Simulation summary

Within HSEsol, BaPt3Si2 (P6/mmm, no. 191) is found to have a theoretical Eg of 0.00 eV.

Within vdW-DF-C09, boron iodide (BI3) (P63/m, no. 176) (at 8 GPa) is found to have a theoretical Eg of 1.50 eV.

Within DFT-LDA, AlBP2 (Pmn21, no. 31) (+2.4% uniaxial strain along [001]) is found to have a theoretical Eg of 0.45 eV.

Zr3SeS5 (R3, no. 146) (+1% biaxial strain in the (0001) plane) was studied in GLLB-SC, where its theoretical Eg equals 2.06 eV.

BaSrAu4O4 (I-4m2) was studied in r²SCAN+D3(BJ)-ATM, where its theoretical Eg equals 1.91 eV.

yttrium oxyselenide (Y2O2Se) (P-3m1, no. 164) (+1.2% biaxial strain in the (0001) plane) was studied in GLLB-SC, where its theoretical Eg equals 4.38 eV.

Within HSE06 hybrid DFT, TiAuIn (F-43m, no. 216) (+3% biaxial strain in the (001) plane, other dimensions held) is found to have a theoretical Eg of 0.60 eV.

ordered Hf0.5Zr0.5Br4 (P2, no. 3) was studied in r²SCAN+D3(BJ), where its theoretical Eg equals 3.15 eV.

Ca2CdI6 (P-31m, no. 162) was studied in PBE0, where its theoretical Eg equals 4.27 eV.

Within DFT-LDA, SnPb2O4 (P1, no. 1) is found to have a theoretical Eg of 2.09 eV.

TaZr2Mo5 (I4/mmm, no. 139) was studied in HISS, where its theoretical Eg equals 0.00 eV.

Within HSE06 hybrid DFT, VFe4AlSn2 (R-3m) is found to have a theoretical Eg of 1.09 eV.

MgPb2I6 (C2/m) (+3% uniaxial strain along [010]) was studied in v2-sregTM, where its theoretical Eg equals 2.68 eV.

BaHfN2 (I-42d, no. 122) was studied in HSE06 hybrid DFT, where its theoretical Eg equals 3.10 eV. Experiment gives BaHfN2 (P4/nmm) a band gap of 2.17 eV (polycrystal, optical absorption edge).

Sn3Si5 (R3m) (on the lattice of Ge3Si5) was studied in HSE06 hybrid DFT, where its theoretical Eg equals 0.00 eV.

CdHg2S2Se (Cmc21, no. 36) was studied in DFT-LDA, where its theoretical Eg equals 0.00 eV.

Within rVV10, Fe4Pd5 (I4/mmm, no. 139) is found to have a theoretical Eg of 0.00 eV.

GaAl2P3 (C2221) was studied in CAM-B3LYP, where its theoretical Eg equals 5.03 eV.

Within HSE06 hybrid DFT, LuNbSi (P4/nmm, no. 129) is found to have a theoretical Eg of 0.00 eV.

selenium(IV) oxide (SeO2) (Ima2, no. 46) was studied in DFT (PBEsol), where its theoretical Eg equals 2.85 eV.

Within HSE06 hybrid DFT, LaPdMnGe2 (I-4m2, no. 119) (+2% biaxial strain in the (110) plane, other dimensions held) is found to have a theoretical Eg of 0.00 eV.

MgZn2O3 (Pmm2, no. 25) was studied in WC, where its theoretical Eg equals 1.42 eV. Experimentally, MgZn2O3 (alloy, P63mc) has a band gap of 3.99 eV (film, optical transmission).

MgPd3Ag2 (P-3m1, no. 164) was studied in HSE06 hybrid DFT, where its theoretical Eg equals 0.00 eV.

Within rVV10, Ta3Mo3Sb2 (R32, no. 155) is found to have a theoretical Eg of 0.00 eV.

ordered InSbS1.5Se1.5 (R3m, no. 160) (-1% biaxial strain in the (0001) plane) was studied in HSE06+D3(BJ), where its theoretical Eg equals 1.24 eV.

W3Zn2CdMg6 (Fmmm, no. 69) was studied in HSE06 hybrid DFT, where its theoretical Eg equals 0.00 eV.

Within HISS, TaMo5 (C2/m, no. 12) is found to have a theoretical Eg of 0.00 eV.

AuIn2 (Fm-3m) (+1.6% uniaxial strain along [111]) was studied in HISS, where its theoretical Eg equals 0.00 eV. Experimentally, unstrained AuIn2 (Fm-3m) has a band gap of 0 eV (a metal, no gap).

YAgSe2 (P-3m1) was studied in HSE06 hybrid DFT, where its theoretical Eg equals 1.72 eV.

LaRuNi (Imma, no. 74) was studied in PBEsol+DMFT, where its theoretical Eg equals 0.00 eV.

thallium(I) hexafluorosilicate (Tl2SiF6) (Fm-3m, no. 225) (on the lattice of Cs2SiF6) was studied in HSE06 hybrid DFT, where its theoretical Eg equals 6.46 eV.

Within HSE06 hybrid DFT, lanthanum fluoride selenide (LaSeF) (P4/nmm, no. 129) (on the lattice of YSeF) is found to have a theoretical Eg of 1.28 eV. When unstrained LaSeF (P4/nmm) is measured, the band gap is 2.2 eV.